{"formula": "L10 FePt", "sg": "P4/mmm", "case": "at 10 GPa", "xc": "DFT-r2SCAN", "density of states N(E) averaged over approximately E_F ± 0.2 eV [states/eV per atom]": 0.564, "average Fermi velocity [10⁵ m/s]": 5.840, "spin polarization near the Fermi level [%]": -49.79, "maximum spin magnetic moment on a single atom [μ_B]": 3.161, "measured": "FePt (P4/mmm): ordered moment 2.8 μB (for Fe, by neutron diffraction, on a bulk sample)"}
{"formula": "W-Cu compound WCu", "sg": "P4/mmm", "xc": "rev-vdW-DF2", "density of states N(E) averaged over approximately E_F ± 0.2 eV [states/eV per atom]": 0.796, "average Fermi velocity [10⁵ m/s]": 4.886}